Calculated properties

We ran DFT-LDA on Mg3SSe2 (Immm) and found that its calculated E<sub>g</sub>^dir is 1.917 eV.

When RuB2 (Pmmn) is calculated with r2SCAN meta-GGA (remark: without LO-TO splitting), the highest-frequency Γ mode without LO–TO splitting is 833 cm-1.

When RbKS (#131) is calculated with HSE06 hybrid DFT, the calculated bandgap is 2.95 eV.

When Heusler Co<sub>2</sub>FeGe (uniaxially strained by +1.2% along [110]) is calculated with r2SCAN meta-GGA, the density of electronic states g(E) within roughly 0.2 eV on either side of the Fermi level is 0.154 states/eV per atom, the mean magnitude of the group velocity on the Fermi surface is 9.836 10⁵ m/s, the spin polarization near the Fermi level is 97.43 %, the largest atomic spin magnetic moment is 3.145 μ_B, the E<sub>strain</sub> is 1.347 meV/atom and the uniaxial stress (+ tensile, − compressive) is 3.201 GPa.

We ran GGA-PBEsol on 3R-cuprous aluminate (biaxial ε<sub>∥</sub> = +1%, (10-10) plane) and found that its E<sub>strain</sub> is 2.535 meV/atom and its half-trace of the in-plane stress tensor (compression negative) is 4.663 GPa.

When ZnFeTi<sub>4</sub> (#123) is calculated with r2SCAN meta-GGA, the volume is 15.1 Å³ per atom.

When AlBAsSb (#160) (under 8 GPa) is calculated with HSEsol, the calculated bandgap is 0.00 eV.

We ran MACE-MPA-0 (machine-learned potential) on Pt<sub>2</sub>RuZr<sub>3</sub> (#123) and found that its highest zone-center phonon frequency of the computed cell is 181.3 cm-1.

We ran HSE06 hybrid DFT on In4Au4BiSb3 (P-43m) and found that its calculated bandgap is 0.00 eV.

We ran PET-OMat-S (machine-learned potential) on Mo<sub>5</sub>Lu (#123) (keeping the LaMo<sub>5</sub> lattice) and found that its lowest zone-center optical phonon frequency (negative if imaginary) is 60.46 cm-1.

We ran SCAN+rVV10 on BWO (#41) and found that its calculated bandgap is 2.48 eV.

Experiment gives RhGe (P213) a resistivity of 150 μΩ cm (300 K). We ran GGA-PBEsol on B20 RhGe (P213) (remark: doubtful) and found that its intrinsic resistivity at 300 K is 63.6 uOhm cm.

We ran PET-OMAD-S (machine-learned potential) on Al<sub>2</sub>YN<sub>3</sub> (#36) and found that its volume is 12.4 Å³ per atom.

When Pb3SnO6 (R-3) (+1% uniaxial strain along [11-20]) is calculated with RS-DDH, the calculated E<sub>g</sub>^dir is 2.520 eV.

In experiments on SrMoO4 (tetragonal, I41/a), the thermal conductivity is 4 W/(m K) (single crystal, along a, 300 K). We ran GGA-PBEsol on SrMoO4 (Cmcm) and found that its lowest zone-center optical phonon frequency (negative if imaginary) is 33.83 cm-1, its κ<sub>l</sub>,avg (300 K) is 3.088 W m-1 K-1 and its orientation-averaged phonon thermal conductivity at 300 K for isotopically pure material is 3.101 W m-1 K-1.

When TiO2 (Pbca) is measured, the band gap is 3.0 eV (brookite). We ran M05-2X on brookite TiO2 (Pbca) and found that its calculated bandgap is 7.36 eV.